Simulation summary

Formula, Symmetry, System, Method, Remark, Result, observed
LiNbS2, P-3m1, -, GGA-PBE, doubtful: it includes the strain energy of another functional's geometry, formation energy from the elements -1.1 eV/atom, -
La3VO7, Cmcm, -, PBE+U, -, magnetic moment 0.0 μB/atom, -
Hf8N5, P-4m2, uniaxial strain ε = +1.2% along [001], GGA-PBEsol, doubtful, E(ε) − E(0) 1.826 meV/atom, -
WAg, Cmmm, -, PET-MAD-S 1.6 (machine-learned potential), -, cell volume per atom 16 Å³ per atom, -
CaSrF4, R-3m, -, optB88-vdW, without LO-TO splitting, highest optical phonon frequency at Γ 339 1/cm, -
Ba2RuTiO6, P4/mmm, -, GGA-PBE, -, formation energy from the elements -2.4 eV/atom, -
Ru3Cu, Pmm2, -, GGA-PBEsol, -, formation energy from the elements 0.2 eV/atom, -
germanium disulfide-II, -, -, PBE+D3(BJ), -, C33 50.18 GPa; C44 32.25 GPa, -
indium monotelluride (InTe), C2/m, -, PBE+D3(BJ), -, cell volume per atom 30 Å³ per atom, InTe (Fm-3m): volume 29.22 Å³/atom (diffraction)
copper gallium oxide (CuGaO2), P3m1, -, r2SCAN meta-GGA, -, DOS near EF (about ±0.2 eV) 0.331 states/eV per atom; mean magnitude of the group velocity on the Fermi surface 1.538 10⁵ m/s; spin polarisation of the electronic states near the Fermi level -51.88 %; maximum spin magnetic moment on a single atom 0.153 μB, -
marcasite-type OsP2, Pnnm, -, PET-MAD-S 1.6 (machine-learned potential), -, formation energy from the elements -0.6 eV/atom, formation enthalpy -31.5 kcal/mol (298 K)
Ta2Nb4AsP5, Cm, -, PET-MAD-S 1.6 (machine-learned potential), -, formation energy from the elements -1.0 eV/atom, -
CrNbMo2C2, P3m1, -, PET-OMat-S (machine-learned potential), -, "C44 86.27 GPa; νH 0.293; speed of sound (longitudinal, polycrystalline) 6.904 km s⁻¹; polycrystalline shear wave velocity 3.735 km s⁻¹; elastic Debye temperature θD 536.9 K", -
W3FeB8, P3m1, -, SevenNet-l3i5 (machine-learned potential), -, C44 84.20 GPa, -
Cu2HgSiSe4, I-4, "-2.4% biaxial strain in (001), no Poisson relaxation", GGA-PBE, -, E(ε) − E(0) 12.08 meV/atom, -
brookite titanium dioxide, -, -, GGA-PBEsol, -, cell volume per atom 11 Å³ per atom, volume 10.72 Å³/atom (diffraction)